Simulation summary

* rhombohedral In₂Ga₃P₃Sb₂ (#160): r²SCAN (remark: without LO-TO splitting) highest-frequency Γ mode without LO–TO splitting 360 cm-1
* tetragonal Hg₅SSe₄ (#82): Stillinger-Weber (force field) (remark: without LO-TO splitting) highest-frequency Γ mode without LO–TO splitting 330 cm-1
* trigonal NbBrCl (#156), on the lattice of VBrCl: HSE06+D3(BJ) (remark: doubtful: a missing or small moment may come from starting with too little spin, or none; without LO-TO splitting) highest-frequency Γ mode without LO–TO splitting 269 cm-1
* monoclinic Hg₃In₃As₂PSe₃ (#8), +4.5% biaxial strain in the (010) plane: optPBE-vdW (remark: without LO-TO splitting) highest-frequency Γ mode without LO–TO splitting 276 cm-1
* monoclinic cobalt tin iodide (CoSn₂I₆) (#12), on the lattice of CoPb2I6: r2SCAN+rVV10 (remark: without LO-TO splitting) highest-frequency Γ mode without LO–TO splitting 159 cm-1
* rhombohedral Zr₂BTe (#166): HSE (remark: without LO-TO splitting) highest-frequency Γ mode without LO–TO splitting 515 cm-1
* Ga3P2Sb (Imm2): r²SCAN (remark: without LO-TO splitting) highest-frequency Γ mode without LO–TO splitting 367 cm-1 [lab value: Ga3P2Sb (alloy, F-43m): highest zone-centre phonon = 335 cm⁻¹ (film, Raman scattering)]
* rhombohedral MoGeO₂ (#166): GGA-PBEsol (remark: without LO-TO splitting) highest-frequency Γ mode without LO–TO splitting 599 cm-1